Simulation summary

Ac2C2Te (#12) / r2SCAN meta-GGA / atomic volume 26 Å^3/atom
calcium tungstate (#63) / r2SCAN meta-GGA / atomic volume 17 Å^3/atom; vs observed: CaWO4 (I41/a): volume = 13.02 Å³/atom (298 K, diffraction)